ZrRuFeSn (F-43m), +1.6% uniaxial strain along [110] by PBEsol => density of states within about 0.2 eV of the Fermi level 0.175 states/eV per atom, mean Fermi velocity 2.018 10⁵ m/s, energy relative to the unstrained cell 3.225 meV/atom, uniaxial stress, positive in tension 4.110 GPa
CrMoPd$_{8}$ intermetallic (P4/m, tetragonal), on the lattice of CrMoNi8 by PBEsol => density of states within about 0.2 eV of the Fermi level 0.657 states/eV per atom
SrMg2N2 (P-3m1) by r2SCAN => lattice constant a 3.610 Å, lattice constant c 6.348 Å, density 3.806 g/cm³, mean distance to the nearest neighbour 2.276 Å, mean distance from Sr to its 6 nearest neighbours 2.745 Å [experimental value: a = 3.622, c = 6.359 Å]
B$_{5}$PAs$_{2}$Sb$_{2}$ (Imm2, orthorhombic) by r2SCAN => formation energy 0.08 eV per atom
PtAl4Si (P4/mmm) by r2SCAN+rVV10 => volume 17.3 Å³ per atom
rubidium potassium copper selenide (RbK2CuSe2) (I4/mmm, No. 139) by LDA (remark: doubtful: it includes the strain energy of another functional's geometry) => formation energy -0.79 eV per atom
Fe$_{2}$YLaGe$_{2}$Si$_{4}$ (Amm2, orthorhombic) by SevenNet-l3i5 (machine-learned potential) (remark: without LO-TO splitting) => highest zone-center phonon frequency 441 cm⁻¹
SnCdHgZnS4 (Pm) by r2SCAN => calculated band gap 1.98 eV